DFT results

* monoclinic LaO2 (space group No. 12): DFT (PBEsol) a-axis lattice constant 6.747 Å, b-axis length 4.094 Å, unit cell dimension c 6.606 Å, crystallographic density Dx 6.278 g/cm3, mean distance to the closest neighbouring atom 2.085 Å, angle β between the conventional lattice vectors a and c 97.68 deg
* orthorhombic CuS2TaO7 (space group No. 63): r2SCAN+D3(BJ) (remark: doubtful: two programs disagree under rev-vdW-DF2) a-axis lattice constant 11.06 Å
* In2Si2O7 (space group C2/m), -3% biaxial strain in the (010) plane: hybrid DFT (HSE06) a-axis lattice constant 6.439 Å, b-axis length 8.942 Å, unit cell dimension c 4.576 Å, crystallographic density Dx 5.144 g/cm3, mean distance to the closest neighbouring atom 1.707 Å, shortest Si–neighbor distance in the first coordination shell 1.594 Å [experiment: In2Si2O7 (C2/m): a = 6.626, b = 8.604, c = 4.707 Å (single crystal, 300 K, single-crystal X-ray diffraction, on the paper's own axes); unstrained In2Si2O7 (C2/m): density 5112 kg/m³, or 5.112 g/cm³]
* tetragonal La3Ni2N6 (space group No. 139), pressure: 3 GPa: DFT (r2SCAN) a-axis lattice constant 3.789 Å, unit cell dimension c 20.05 Å, crystallographic density Dx 7.130 g/cm3, mean distance to the closest neighbouring atom 2.052 Å, shortest La–neighbor distance in the first coordination shell 2.437 Å, d_max from La to its first coordination shell 2.698 Å
* Ca3Ti2O7 (space group Cmc21): DFT (r2SCAN) a-axis lattice constant 19.46 Å, b-axis length 5.416 Å, unit cell dimension c 5.454 Å, crystallographic density Dx 3.789 g/cm3, mean distance to the closest neighbouring atom 2.035 Å, shortest O–neighbor distance in the first coordination shell 1.932 Å [experiment: a = 19.528 Å (single crystal, 300 K, synchrotron X-ray scattering, on the paper's own axes), density 3.75 g/cm³ (annealed at 1200 C)]
* monoclinic RuNiGeSi (space group No. 4): DFT (r2SCAN) a-axis lattice constant 4.635 Å, b-axis length 4.747 Å, unit cell dimension c 4.635 Å, crystallographic density Dx 8.483 g/cm3, mean distance to the closest neighbouring atom 2.375 Å, angle β between the conventional lattice vectors a and c 90.50 deg
* C11b Cr2Al, +1.5% axial strain in the [001] direction: DFT (r2SCAN) a-axis lattice constant 2.918 Å, unit cell dimension c 8.767 Å, crystallographic density Dx 5.825 g/cm3, mean distance to the closest neighbouring atom 2.444 Å, shortest Al–neighbor distance in the first coordination shell 2.628 Å, d_max from Al to its first coordination shell 2.918 Å [experiment: unstrained Cr2Al (I4/mmm): density 5.633 g/cm³ (X-ray); unstrained Cr2Al (MoSi2 type, I4/mmm): a = 3.001, c = 8.637 Å]
* Ga4N2PAs (space group P3m1), P3m1 order with 40% unlike pairs: DFT (r2SCAN) a-axis lattice constant 3.551 Å, unit cell dimension c 11.85 Å, crystallographic density Dx 5.300 g/cm3, mean distance to the closest neighbouring atom 2.083 Å
* La2PbI2 (space group R-3m): HSE06+D3 a-axis lattice constant 4.653 Å, unit cell dimension c 32.74 Å, crystallographic density Dx 5.995 g/cm3, mean distance to the closest neighbouring atom 3.263 Å, shortest La–neighbor distance in the first coordination shell 3.229 Å, d_max from La to its first coordination shell 3.314 Å
* orthorhombic In7Pb5 (space group No. 25), (001) biaxial strain, ε = +2.25%: DFT (r2SCAN) a-axis lattice constant 3.416 Å, b-axis length 10.71 Å, unit cell dimension c 9.467 Å, crystallographic density Dx 8.818 g/cm3, mean distance to the closest neighbouring atom 3.366 Å, shortest In–neighbor distance in the first coordination shell 3.307 Å
* monoclinic Nb10Mo (space group No. 12), pressure: 6 GPa: DFT (r2SCAN) a-axis lattice constant 13.36 Å, b-axis length 4.637 Å, unit cell dimension c 7.029 Å, crystallographic density Dx 8.990 g/cm3, mean distance to the closest neighbouring atom 2.763 Å, shortest Mo–neighbor distance in the first coordination shell 2.742 Å
* rutile-type tungsten dioxide: DFT (PBEsol) a-axis lattice constant 4.966 Å, unit cell dimension c 2.678 Å, crystallographic density Dx 10.85 g/cm3, mean distance to the closest neighbouring atom 1.968 Å, smallest separation between any tungsten atom and another atom 1.968 Å [experiment: WO2 (monoclinic, P21/c): density 10.82 g/cm³ (X-ray density)]